Simulation summary

Compound & Symmetry & Case & Functional & Remark & Result & experiment \\
\hline
rhombohedral Al$_{5}$In$_{2}$P$_{5}$Sb$_{2}$ & R3m & - & r²SCAN & - & hole mass (harmonic mean over directions) 0.304 m_e & - \\
tetragonal CoPd$_{4}$Zn & P4/mmm & pressure: 12 GPa & PBEsol+DMFT & - & largest lasting moment of a d shell in the paramagnet 1.840 μB; largest instantaneous moment of a d shell 1.964 μB & - \\
trigonal As$_{2}$Se$_{5}$Sn$_{2}$ & P3m1 & - & rev-vdW-DF2 & - & energy relative to the P-3m1 order with 29% unlike pairs 1.085 meV/atom & - \\
monoclinic ordered Mg$_{0.5}$Zn$_{0.5}$O & Cm & - & r²SCAN & - & volume 11.8 Å³/atom & - \\
Ba3Ga2Ge2 & Immm & - & HISS & without LO-TO splitting & top optical phonon 252 cm-1 & - \\
NpSe & Pm-3m & - & MACE-MPA-0 (machine-learned potential) & - & volume 22.0 Å³/atom & - \\
hexagonal SSeW & P$\bar{6}$m2 & biaxially strained by +1% in the (0001) plane, cell otherwise fixed & rev-vdW-DF2 & - & calculated smallest direct gap 0.804 eV & SSeW (alloy, P63/mmc): optical gap = 1.77 eV (1 layer, micro-photoluminescence peak) \\
hexagonal Ag$_{3}$Pt & P6$_{3}$/mmc & initialized in the P63/mmc phase & HSE12+SOC & - & calculated band gap 0.00 eV & - \\